[HSE06@PBE] Mg2AsI in R3m, +3% biaxial strain parallel to (0001): calculated min. direct gap = 1.424 eV
[LDA (VWN)] TiTa2NbC4 in C2/m, +2% uniaxial deformation along [100]: calculated band gap E_g = 0.0 eV
[SevenNet-0 (machine-learned potential)] Sc3AlO6 in R3: elastic stiffness constant C44 = 88.89 GPa, Poisson's ratio (Voigt–Reuss–Hill average) = 0.298, polycrystalline P-wave velocity = 8.723 km s⁻¹, transverse acoustic velocity v_T in polycrystalline form = 4.679 km s⁻¹, Debye temperature Θ_D from the average sound velocity = 697.9 K
[MACE-MPA-0 (machine-learned potential)] HfTiNb2N4 in Pmm2: enthalpy of formation = -1.4 eV per atom
[GFN1-xTB (tight binding)] TiMoS3 in P21/m, -0.75% biaxial strain parallel to (001) (remark: doubtful: it relaxed to a cell whose proportions differ from the given one's by over 8%): cell volume per atom = 18 Å^3/atom
[SevenNet-l3i5+D3(BJ) (machine-learned potential)] KNaHI in P4mm: incompressibility = 13 GPa
[PET-MAD-S 1.6 (machine-learned potential)] Ga2SbF in R-3m: elastic stiffness constant C11 = 50.74 GPa, elastic stiffness constant C12 = 92.47 GPa, elastic stiffness constant C13 = 57.65 GPa, elastic stiffness constant C33 = 89.25 GPa, elastic stiffness constant C44 = -19.27 GPa
[r²SCAN] bcc V: DOS near E_F (about ±0.2 eV) = 1.666 states/eV per atom, mean magnitude of the group velocity on the Fermi surface = 4.123 10⁵ m/s, Hill-averaged shear modulus G_H = 30.50 GPa, Young's modulus (Voigt–Reuss–Hill average) = 87.04 GPa, elastic stiffness constant C11 = 283.1 GPa, elastic stiffness constant C12 = 155.3 GPa [measured: shear modulus = 48.1 GPa (ultrasonic), Young's modulus = 130 GPa (bcc), C11 = 228 GPa (cubic, single crystal, 293 K), C12 = 118.7 GPa (cubic, single crystal, 300 K)]